DFT results

AlSe2 in P1; r²SCAN+rVV10 (remark: doubtful: it includes the strain energy of another functional's geometry); ΔEf -0.7 eV atom⁻¹
cubic HfFeMg4 in F-43m; DFT-PBEsol (remark: not the ground state); ΔEf 0.5 eV atom⁻¹
orthorhombic Hf2SiGe in Pmc21; DFT-PBEsol; ΔEf -0.8 eV atom⁻¹
triclinic Mg2Hg4Se5S in P1; DFT (r2SCAN); ΔEf -0.7 eV atom⁻¹
monoclinic Cs2In3I2Br3 in C2/m; DFT (r2SCAN); ΔEf -1.2 eV atom⁻¹
WC in P4/nmm; hybrid DFT (HSE06) (remark: doubtful: it includes the strain energy of another functional's geometry); ΔEf 0.3 eV atom⁻¹; vs experiment: WC (P-6m2): formation enthalpy -40.16 kJ/mol, or -0.2081 eV/atom (powder, 298.15 K, combustion calorimetry)
monoclinic PbCdTe2 in C2/m; DFT (r2SCAN); ΔEf -0.4 eV atom⁻¹
Rh2CoAgAl4 in R-3m; DFT-PBEsol; ΔEf -0.6 eV atom⁻¹
Co3CuInSn in P3m1; RPA@PBEsol (remark: doubtful: it includes the strain energy of another functional's geometry); ΔEf 0.1 eV atom⁻¹
monoclinic Fe6CoNi5 in P2/m; DFT (r2SCAN) (remark: doubtful: it includes the strain energy of another functional's geometry); ΔEf -0.1 eV atom⁻¹
tetragonal Na3GaTe4 in I-42m; DFT-PBEsol; ΔEf -0.3 eV atom⁻¹
orthorhombic Ag4InSn2Sb in Pmm2; r²SCAN+rVV10; ΔEf 0.1 eV atom⁻¹
cubic KBaAs in F-43m; PET-MAD-S 1.6+D3(BJ) (machine-learned potential); ΔEf -1.0 eV atom⁻¹
trigonal ZrSnPtS6 in P3m1; DFT (LDA) (remark: doubtful: it includes the strain energy of another functional's geometry); ΔEf -0.9 eV atom⁻¹
monoclinic Fe5Ni6Ga in C2/m; r²SCAN+rVV10 (remark: doubtful: it includes the strain energy of another functional's geometry); ΔEf -0.1 eV atom⁻¹
monoclinic InGeSb in Cm; OFR2 (remark: doubtful: it includes the strain energy of another functional's geometry); ΔEf 0.1 eV atom⁻¹
monoclinic PbCdSSe in P2/m; DFT (r2SCAN); ΔEf -0.6 eV atom⁻¹
trigonal LaPtSbO6 in P-31c; BEEF-vdW; ΔEf -1.8 eV atom⁻¹
Ca2LaYIn4Si4 in C2/m; DFT (r2SCAN); ΔEf -0.4 eV atom⁻¹
trigonal WPdTe3Se in P3m1; hybrid DFT (HSE06) (remark: doubtful: it includes the strain energy of another functional's geometry); ΔEf 0.0 eV atom⁻¹
tetragonal Ti3Ir in P4/mmm; DFT-PBEsol; ΔEf -0.5 eV atom⁻¹
BaCdPCl in R3m; DFT-PBEsol; ΔEf -1.2 eV atom⁻¹
orthorhombic Zr2Ta2CN3 in Imm2; DFT (r2SCAN) (remark: doubtful: it includes the strain energy of another functional's geometry); ΔEf -1.1 eV atom⁻¹
full-Heusler ZrCo2Ga in Fm-3m; DFT-PBEsol; ΔEf -0.5 eV atom⁻¹